Simulation summary

With Tersoff (force field), we obtain for SiGe in R3m (+2.4% biaxial strain in the (0001) plane) a strain-induced change in total energy of 14.65 meV atom⁻¹ and a mean in-plane stress σ<sub>∥</sub> (positive = tensile) of 4.439 GPa.

Calculations on K4ZnP2 in R-3m (+0.5% biaxial strain in the (0001) plane) with revPBE yield a calculated electronic band gap of 1.07 eV.

Calculations on FeMgSrF<sub>6</sub> in #163 with PBE+U yield an a of 5.434 Å and a cell length c of 10.38 Å.

With GLLB-SC, we obtain for GaScO<sub>3</sub> in #8 (fixed InGaO<sub>3</sub> cell) a calculated minimum vertical band gap of 5.222 eV.

With r²SCAN, we obtain for a two-dimensional crystal of MoS<sub>2</sub> an electron affinity of 4.39 eV.

With HSE, we obtain for orthorhombic ZnSb a calculated minimum vertical band gap of 0.985 eV.

Calculations on ordered In<sub>0.5</sub>Ga<sub>0.5</sub>Se in #186 with PBE+D3(BJ) yield an atomic volume of 26.9 Å^3/atom.

With revPBE, we obtain for NbTiGe<sub>2</sub>Si<sub>2</sub> in #22 (under uniaxial strain of -2% in the [010] direction) an electronic DOS in a window of about ±0.2 eV centered on the Fermi energy of 0.263 states/eV per atom.

With GGA-PBEsol, we obtain for MoNa<sub>2</sub>O<sub>4</sub> in #227 ((001)-plane biaxial strain: +1%) (remark: without LO-TO splitting) a highest optical phonon frequency at Γ of 892 cm^-1. When unstrained MoNa2O4 (cubic spinel, Fd-3m) is measured, the highest zone-centre phonon is 888 cm⁻¹ (powder, 300 K, Raman spectroscopy).

Calculations on AlFe<sub>2</sub>Mn in #139 (+1.5% biaxial (100) strain at constant perpendicular cell length) with GGA-PBEsol yield a total magnetic moment per atom of 0.00 μ_B/atom. Experiment gives unstrained AlFe2Mn (L21) a saturation moment per atom of 0.395 μB (spontaneous magnetisation at 4.2 or 5 K).

With PBE+D3(BJ), we obtain for ZnSiO<sub>3</sub> in #12 an average electron effective mass of 0.36 m0.

Calculations on AlN (ε = +3.6% along [11-20], all other strain components zero) with GGA-PBE yield a lowest q = 0 optical phonon frequency ν<sub>opt</sub> (minus sign if imaginary) of 237.2 cm^-1, a mean electronic dielectric constant ε<sub>∞</sub> of 4.626 and a mean long-wavelength refractive index of 2.151. Experimentally, unstrained AlN (P63mc) has an electronic permittivity of 4.6 and a refractive index of 2.1 (infrared).

With PBE+U, we obtain for NiCdCuF<sub>6</sub> in #163 a ΔH<sub>f</sub> of -2.19 eV atom⁻¹.

With LDA, we obtain for Bi<sub>2</sub>ScSbTe<sub>6</sub> in #160 (+2.4% biaxial (0001) strain at constant perpendicular cell length) a directional harmonic mean hole mass ⟨1/m<sub>h</sub>*⟩⁻¹ of 0.176 m0.

With GGA-PBE, we obtain for CuPt-ordered In<sub>0.5</sub>Ga<sub>0.5</sub>As ((0001)-plane biaxial strain: +3.6%) an atomic volume of 28.5 Å^3/atom.

Calculations on zinc-blende SiC ((001)-plane biaxial strain: +2%) with PBE+D3(BJ) yield a strain-induced change in total energy of 10.69 meV atom⁻¹ and a mean in-plane stress σ<sub>∥</sub> (positive = tensile) of 8.095 GPa.